Cs2NbVN4 (F-43m)
functional: PBE
enthalpy of formation: -0.78 eV/atom

VCl₂ (Pnnm)
functional: r2SCAN
calculated minimum direct energy gap: 2.07 eV

CsHg₄Sb₃ (P4/mmm)
functional: r2SCAN
volume: 31.2 Å3/atom

PbCd₂O₄ (Pbam)
functional: r2SCAN+rVV10
volume: 13.2 Å3/atom

LiNi12B6 (R-3m)
functional: r2SCAN
volume: 9.7 Å3/atom

Y2Pd6B (Fm-3m)
functional: r2SCAN
D_calc: 9.43 g/cm3
cohesive energy (E_coh): 5.18 eV/atom
total DOS at the Fermi energy: 1.07 per eV per atom

LiPdTl₂Bi₂ (F222)
functional: PBE
volume: 24.8 Å3/atom

Ba₂Mg₁₀Ge₇ (I4/mmm)
functional: r2SCAN
enthalpy of formation: -0.46 eV/atom

ScMnFe (Imma)
functional: r2SCAN
volume: 15.5 Å3/atom

Cs₆Rb₃GdTe₆ (P1)
functional: PBE
volume: 60.6 Å3/atom

KLu(SO₄)₂ (P3̄m1)
functional: HSE06
calculated minimum direct energy gap: 7.44 eV

Ba₃PBr₃ (P2₁/m)
functional: r2SCAN
magnetic moment: 0.00 μB/atom

perite PbBiO₂Cl
functional: r2SCAN
volume: 19.7 Å3/atom
measured: volume = 19.49 Å³/atom (diffraction)

MnMoI₆ (R3)
functional: r2SCAN+U+rVV10
maximum local magnetic moment: 4.46 μ_B
magnetization: 0.29 T
spin polarization ratio at the Fermi energy (absolute value): 100 %
energy gain of the FM state over the most stable alternative spin configuration: 25 meV per magnetic atom

RhPtSi₂ (P2₁/m)
functional: r2SCAN
calculated bandgap: 0.00 eV

Rb₂LaNb₂O₇ (Cmcm)
functional: r2SCAN
enthalpy of formation: -2.92 eV/atom

Sr₂MnCrO₆ (P1̄)
functional: r2SCAN
magnetic moment: 0.00 μB/atom

8H-SiC (P6₃mc)
functional: r2SCAN
enthalpy of formation: -0.30 eV/atom
measured: SiC (cubic, beta, F-43m): formation enthalpy = -65.3 kJ/mol (298.15 K)

K₂Sr(SeO₄)₂ (R3̄m)
functional: r2SCAN
bulk modulus B: 45 GPa

Mn₂Co₃Sb₂ (R3m)
functional: r2SCAN
D_calc: 8.69 g/cm3
energy relative to competing phases: 27 meV/atom
cohesive energy (E_coh): 3.82 eV/atom
total DOS at the Fermi energy: 0.30 per eV per atom

CsAuS₃ (C2/c)
functional: HSE06
calculated minimum direct energy gap: 1.94 eV

P₂SeS₂ (I2₁2₁2₁), NM calculation
functional: r2SCAN
calculated bandgap: 2.00 eV

La₂NiIrO₆ (P2₁/c)
functional: r2SCAN
magnetic moment: 0.30 μB/atom

TlTaF₆ (R3̄)
functional: HSE06
calculated minimum direct energy gap: 5.97 eV